Computed values

Compound	Symmetry	Method	Remark	Calculated band gap [eV]	experiment
CsCuZrS3	Cmcm, #63	HSE06	-	1.52	band gap = 1.42 eV (diffuse reflectance)
Sr2RhCu	Amm2	r2SCAN	-	0.00	-
CsAuSnS3	C2/m, #12	HSE06	-	2.52	-
K2ZnCr2O8·2H2O	C2/c, #15	HSE06	-	4.16	-
NaPb2IO6	P21/c, #14	HSE06	-	4.35	-
delta-diholmium trisulfide	-	r2SCAN	4f levels left out	1.80	band gap = 2.58 eV (monoclinic)
ZnSn2F6	C2/m, #12	HSE06	-	4.58	-
KIn2PaCl8	P2/m, #10	r2SCAN+rVV10	-	0.87	-
TaAu	P4/nmm, #129	r2SCAN	-	0.00	-
Tl4CdPu3O12	Im-3m	HSE06	-	1.87	-
C6H4Br2O2S	Cc, #9	r2SCAN+rVV10	-	3.15	-
MgHf4Se8	C2/m, #12	r2SCAN	-	0.00	-